Simulation summary

With PBEsol, we obtain for Co2FeGa [Fm-3m] a lattice constant a of 5.638 angstrom. In experiments on it, a = 5.737 Å (L2_1).

With B3LYP, we obtain for ZrCl3 [P63/mcm] (remark: it relaxed far from the starting structure) a lattice constant a of 10.433 angstrom and a unit-cell edge length c of 6.179 angstrom. Experiment gives ZrCl3 (P63/mcm) a = 6.383, c = 6.139 Å.